Ba7In2Se6F8 (C2/m): theory against experiment

Volume. Calculations give 24.27 Å³/atom with r2SCAN. In the lab it is 23.82 Å³/atom (153 K, diffraction).